DFT results

| formula | space group | system | functional | volume [Å3/atom] | observed |
|---|---|---|---|---|---|
| RuBe4Zn | F-43m | - | r²SCAN | 9.5 | - |
| Hf4BN2 | Cmcm | - | r²SCAN | 13.6 | - |
| ordered Ag$_2$GaBSe$_{0.125}$S$_{3.875}$ | P1 | - | r2SCANh | 18.8 | - |
| Ni$_{11}$Ge$_2$Se$_4$ | P$\bar{4}$m2 | - | r2SCAN+rVV10 | 13.8 | - |
| 6H-SrIrO$_3$ | C2/c | - | r²SCAN | 12.7 | - |
| Mg$_{15}$Sn | P$\bar{6}$m2 | - | r²SCAN | 22.6 | - |
| Rh$_{18}$Zn$_{10}$SnB$_8$ | Amm2 | spin-restricted | r²SCAN | 12.3 | Rh18Zn10SnB8 (P4/mbm): volume 12.20 Å³/atom (diffraction) |
| Ba$_4$Mo$_3$O$_{10}$ | I4/mmm | - | r2SCAN+U | 14.6 | - |
| Ca$_{24}$Co$_5$AlO$_{36}$ | P$\bar{3}$ | - | r2SCAN+U | 12.1 | - |
| InSbS$_2$ | R$\bar{3}$m | - | r2SCAN+rVV10 | 24.6 | - |
| Gd$_6$Ni$_{12}$Si$_4$H | Im$\bar{3}$m | - | r²SCAN | 14.6 | - |
| La3PaO7 | Cmcm | - | HSE06 | 16.3 | - |